First-principles data

tetragonal U3Si by DFT (PBEsol) → volume per atom 18.4 Å³/atom; vs experiment: volume 19.77 Å³/atom (diffraction)
SnC2N2Te2 (P-1, triclinic) by rev-vdW-DF2 → hole eff. mass (directional harmonic avg.) 0.593 m_0
ZrW2S2Se4 (P3m1, trigonal) by r2SCAN+D3(BJ) → ρ_calc 7.185 g/cm3, nearest-neighbor distance averaged over all atoms 2.543 Å, a-axis lattice constant 3.371 Å, unit-cell parameter c 19.71 Å, Zr-site bond length averaged over the 6 nearest neighbours 2.630 Å
ZrAg3Se4 (Pc, monoclinic) by optB88-vdW (remark: doubtful: it includes the strain energy of another functional's geometry) → relative energy E_rel (reference: Fmm2 ordering) 20.89 meV atom⁻¹
SnInO3 (P-31m, trigonal), ε_biax = -1.6% in the (0001) plane by r2SCAN meta-GGA → volume per atom 16.9 Å³/atom
SnPb2S3 (Pmmn, orthorhombic), ε_biax = -1% in the (001) plane by HSE06 hybrid DFT → theoretical band-gap energy 1.15 eV
V7NbB8 (C2, monoclinic) by DFT (PBEsol) → D(E) averaged from about 0.4 eV below to about 0.4 eV above E_F 0.354 states/eV per atom
ordered AlP0.2Sb0.8 (R3m, rhombohedral) by OFR2 → hole eff. mass (directional harmonic avg.) 0.223 m_0
Al5IrTi2 (C2/m, monoclinic) by r2SCAN meta-GGA → D(E) averaged from about 0.2 eV below to about 0.2 eV above E_F 0.479 states/eV per atom, isotropic shear modulus μ (Hill approximation) 72.21 GPa, isotropic Young's modulus in the Voigt–Reuss–Hill (VRH) scheme 184.8 GPa, Voigt-Reuss-Hill Poisson ratio ν_VRH 0.280, polycrystalline longitudinal sound velocity 6.417 km/s, shear sound speed (polycrystalline) 3.548 km/s
CdPdMnTi (Pmmm, orthorhombic) by optB88-vdW (remark: doubtful) → D(E) averaged from about 0.2 eV below to about 0.2 eV above E_F 0.811 states/eV per atom, average Fermi velocity 2.476 10⁵ m/s, electron spin polarization in an energy window around E_F -64.15 %, maximum spin magnetic moment on a single atom 2.261 μ_B
AgYSe2 (P-421m, tetragonal) by PET-OMat-S+D3(BJ) (machine-learned potential) → elastic stiffness constant C44 29.80 GPa, Voigt-Reuss-Hill Poisson ratio ν_VRH 0.278, polycrystalline longitudinal sound velocity 3.840 km/s, shear sound speed (polycrystalline) 2.130 km/s, Θ_D (elastic) 246.7 K
InZnCe (P63/mmc, hexagonal) by HSEsol (remark: doubtful: the run may have ended in a false, metastable or unconverged electronic or spin state) → D(E) averaged from about 0.2 eV below to about 0.2 eV above E_F 0.523 states/eV per atom, electron spin polarization in an energy window around E_F 28.94 %, maximum spin magnetic moment on a single atom 1.088 μ_B